{"formula": "trigonal Li17Ag3Sn6", "sg": "P31m, #157", "observed": "volume = 18.43 Å³/atom (223 K, diffraction)", "xc": "r²SCAN", "V/N [Å³ per atom]": 18.3}
{"formula": "AlB2-type TbB2", "observed": "volume = 12.20 Å³/atom (diffraction)", "xc": "r²SCAN", "V/N [Å³ per atom]": 12.3}
{"formula": "BaAmVO4", "sg": "I4mm", "xc": "r2SCAN+U", "V/N [Å³ per atom]": 13.9}
{"formula": "triclinic (C8H6O4)(C4H4N2)", "sg": "P-1, #2", "observed": "volume = 9.83 Å³/atom (293 K, diffraction)", "xc": "r2SCAN+rVV10", "V/N [Å³ per atom]": 9.1}
{"formula": "tetragonal SmOI", "sg": "P4/nmm, #129", "xc": "r2SCAN+rVV10", "V/N [Å³ per atom]": 24.6}
{"formula": "tetragonal CsNa3Li12Ge4O16", "sg": "I4/m, #87", "xc": "r²SCAN", "V/N [Å³ per atom]": 11.2}
{"formula": "BaCdO2", "sg": "Pnma", "observed": "volume = 16.86 Å³/atom (diffraction)", "xc": "r²SCAN", "V/N [Å³ per atom]": 16.9}
{"formula": "TiCoPtZn", "sg": "F-43m", "xc": "r²SCAN", "V/N [Å³ per atom]": 13.8}
{"formula": "Y2PtAuAl4", "sg": "Amm2", "xc": "r²SCAN", "V/N [Å³ per atom]": 19.1}
{"formula": "orthorhombic AgNpTiS4", "sg": "Imma, #74", "xc": "r²SCAN", "V/N [Å³ per atom]": 22.4}
{"formula": "tetragonal Y3MgIr2", "sg": "P4/mmm, #123", "xc": "r²SCAN", "V/N [Å³ per atom]": 22.5}
{"formula": "trigonal Rb2HfF6", "sg": "P-3m1, #164", "observed": "volume = 17.43 Å³/atom (diffraction)", "xc": "r²SCAN", "V/N [Å³ per atom]": 17.1}
{"formula": "monoclinic Sr2Pd2Zn3", "sg": "C2/m, #12", "xc": "r²SCAN", "V/N [Å³ per atom]": 21.8}
{"formula": "monoclinic MgZrSe3", "sg": "P2_1/m, #11", "xc": "r2SCAN+rVV10", "V/N [Å³ per atom]": 24.0}
{"formula": "orthorhombic U3Cu4Ge4", "sg": "Immm, #71", "xc": "r²SCAN", "V/N [Å³ per atom]": 18.1}
{"formula": "orthorhombic Ti2IrZn2", "sg": "Cmmm, #65", "xc": "r²SCAN", "V/N [Å³ per atom]": 14.9}
{"formula": "triclinic C13H12AgN3O3", "sg": "P-1, #2", "xc": "r2SCAN+rVV10", "V/N [Å³ per atom]": 9.5}
{"formula": "orthorhombic Y5Pd2Al4", "sg": "Pbam, #55", "xc": "r²SCAN", "V/N [Å³ per atom]": 22.5}
{"formula": "hexagonal Gd3PdAl3Ge2", "sg": "P-62m, #189", "xc": "r²SCAN", "V/N [Å³ per atom]": 20.3}
{"formula": "RbTl2AlF6", "sg": "R-3m", "xc": "r²SCAN", "V/N [Å³ per atom]": 18.3}
{"formula": "monoclinic NaCuMnTe3", "sg": "P2_1/m, #11", "xc": "r2SCAN+rVV10", "V/N [Å³ per atom]": 25.1}
{"formula": "monoclinic RuTeSe", "sg": "P2_1/c, #14", "xc": "r²SCAN", "V/N [Å³ per atom]": 20.7}
{"formula": "tetragonal Sr5Pd2In", "sg": "I4/mcm, #140", "xc": "r²SCAN", "V/N [Å³ per atom]": 33.8}
{"formula": "tetragonal TbCdCr2O8", "sg": "I-4m2, #119", "xc": "r2SCAN+U", "V/N [Å³ per atom]": 13.2}